{"formula": "rock-salt BaS", "sg": "Fm-3m", "xc": "LDA", "remark": "without LO-TO splitting", "maximum zone-center phonon frequency (no LO-TO splitting) [cm^-1]": 157, "experiment": "highest zone-centre phonon 150 cm⁻¹ (infrared reflection TO mode)"}
{"formula": "wurtzite InSb", "sg": "P63mc", "case": "started as Cmc21", "xc": "PET-OMAD-S (machine-learned potential)", "remark": "without LO-TO splitting", "maximum zone-center phonon frequency (no LO-TO splitting) [cm^-1]": 174, "experiment": "InSb (zinc blende, F-43m): highest zone-centre phonon 180 cm⁻¹ (Raman spectroscopy)"}
{"formula": "delafossite copper gallium oxide", "case": "+1.2% uniaxial strain along [0001]", "xc": "PBEsol", "remark": "without LO-TO splitting", "maximum zone-center phonon frequency (no LO-TO splitting) [cm^-1]": 687, "experiment": "unstrained CuGaO2 (rhombohedral delafossite, R-3m): highest zone-centre phonon 729 cm⁻¹ (Raman spectroscopy)"}
{"formula": "rock salt titanium carbide", "xc": "PBEsol", "remark": "without LO-TO splitting", "maximum zone-center phonon frequency (no LO-TO splitting) [cm^-1]": 541}
{"formula": "Al3P2Sb", "sg": "I-4m2, #119", "xc": "PBEsol", "remark": "without LO-TO splitting", "maximum zone-center phonon frequency (no LO-TO splitting) [cm^-1]": 410}
{"formula": "MgNi2Sb", "sg": "Fm-3m", "xc": "PBEsol", "remark": "without LO-TO splitting", "maximum zone-center phonon frequency (no LO-TO splitting) [cm^-1]": 284}
{"formula": "zinc blende ZnSe", "case": "+2.4% biaxial strain in the (001) plane", "xc": "Stillinger-Weber (force field)", "remark": "without LO-TO splitting", "maximum zone-center phonon frequency (no LO-TO splitting) [cm^-1]": 334, "experiment": "unstrained ZnSe (zinc blende, F-43m): highest zone-centre phonon 205 cm⁻¹ (powder, 300 K, Raman scattering)"}
{"formula": "ZrSiC2", "sg": "R3m, #160", "xc": "PBEsol", "remark": "without LO-TO splitting", "maximum zone-center phonon frequency (no LO-TO splitting) [cm^-1]": 765}